Computed values

Ba$_{16}$Zr$_3$Ti$_{12}$IrO$_{48}$ (space group R3m) was studied in r²SCAN, where its atomic volume equals 13.3 Å³/atom.
Pd$_8$Pt$_7$TaF$_{48}$ (space group P$\bar{1}$) was studied in r2SCAN0, where its atomic volume equals 13.4 Å³/atom.
GeSe3 (space group P21/m) was studied in r2SCAN+rVV10, where its atomic volume equals 25.5 Å³/atom.
Pb$_7$Ni$_8$ZrI$_8$O$_{48}$ (space group C2) was studied in HSE06, where its atomic volume equals 13.3 Å³/atom.
Within PBE0, AgAuF$_4$ (space group I4/mcm) is found to have an atomic volume of 15.8 Å³/atom. When it is measured, the volume is 15.12 Å³/atom (diffraction).
Within r2SCAN+rVV10, CaIr (space group R-3m) is found to have an atomic volume of 28.6 Å³/atom.
Within r2SCAN+rVV10, Mg$_2$CdSe$_3$ (space group Cc) is found to have an atomic volume of 26.8 Å³/atom.
Within r²SCAN, NiO (space group P4$_2$/mmc) (without spin polarization) is found to have an atomic volume of 9.7 Å³/atom. In experiments on NiO (Fm-3m), the volume is 9.11 Å³/atom (diffraction).
Mn2Ga3 (space group P4/m) was studied in r²SCAN, where its atomic volume equals 14.4 Å³/atom.
Mo$_{16}$Ni$_{31}$Rh (space group Fmm2) was studied in r²SCAN, where its atomic volume equals 12.1 Å³/atom.
Within r2SCAN+rVV10, AgAlGeSe4 (space group I-4) is found to have an atomic volume of 24.8 Å³/atom.
Within r²SCAN, Gd2Pd2Cd (space group P4/mbm) is found to have an atomic volume of 22.4 Å³/atom.
LuY7Ta24N48 (space group Cm) was studied in r2SCANh, where its atomic volume equals 11.3 Å³/atom.
MgGa$_2$SnN$_4$ (space group I$\bar{4}$2m) was studied in r2SCAN+rVV10, where its atomic volume equals 12.5 Å³/atom.
Within HSEsol, BaMg$_8$Cd$_{23}$Se$_{32}$ (space group P$\bar{4}$2m) is found to have an atomic volume of 27.9 Å³/atom.
Hf$_3$MnFe$_8$ (space group R3m) was studied in r²SCAN, where its atomic volume equals 14.0 Å³/atom.
Ba$_3$InAs$_3$ (space group Cmce) was studied in r2SCAN+rVV10, where its atomic volume equals 34.2 Å³/atom. Measurements on Ba3InAs3 (Pnma) find a volume of 32.86 Å³/atom (diffraction).
PuCuAl (space group P-62m) was studied in r²SCAN, where its atomic volume equals 19.1 Å³/atom.
Within r²SCAN, Fe$_5$(PO$_4$)$_4$ (space group P$\bar{1}$) is found to have an atomic volume of 12.1 Å³/atom.
Within r²SCAN, Ta$_{12}$Al$_8$CN$_3$ (space group R32) (without spin polarization) is found to have an atomic volume of 14.4 Å³/atom.
BaRh$_2$Si$_2$ (space group P2$_1$/c) was studied in r²SCAN, where its atomic volume equals 20.4 Å³/atom.
ScSbTe$_3$ (space group P2$_1$/m) was studied in r2SCAN+rVV10, where its atomic volume equals 31.9 Å³/atom.
TbMgSb (space group I4/mmm) was studied in r2SCAN+rVV10, where its atomic volume equals 24.7 Å³/atom.
Sc$_4$CS$_2$ (space group R$\bar{3}$m) was studied in r2SCAN+rVV10, where its atomic volume equals 17.4 Å³/atom.